Measurements on Cs2TeCl6 (Fm-3m) find a volume of 31.69 Å³/atom (diffraction). Within PBEsol, vacancy-ordered double perovskite Cs2TeCl6 is found to have a V/N of 31.5 Å³ per atom.
TaW2C3 (space group Pm, no. 6) was studied in PBEsol, where its V/N equals 10.6 Å³ per atom.
Within PET-OMat-S (machine-learned potential), GaAlN2 (space group R3m, no. 160) is found to have a V/N of 11.2 Å³ per atom.
Na3Au (space group Fm-3m, no. 225) was studied in PET-OMat-S (machine-learned potential), where its V/N equals 25.1 Å³ per atom.
Within PET-MAD-S 1.6+D3(BJ) (machine-learned potential), AlGaCl6 (space group C2, no. 5) is found to have a V/N of 22.4 Å³ per atom.
B12GeC2 (space group Cm, no. 8) was studied in MACE-MPA-0 (machine-learned potential), where its V/N equals 8.0 Å³ per atom.
Within SevenNet-0 (machine-learned potential), Cs6OBrCl3 (space group R-3c, no. 167) is found to have a V/N of 42.3 Å³ per atom.
Within PBE+D3(BJ), Hf3ZrSe8 (space group C2/m, no. 12) is found to have a V/N of 24.3 Å³ per atom.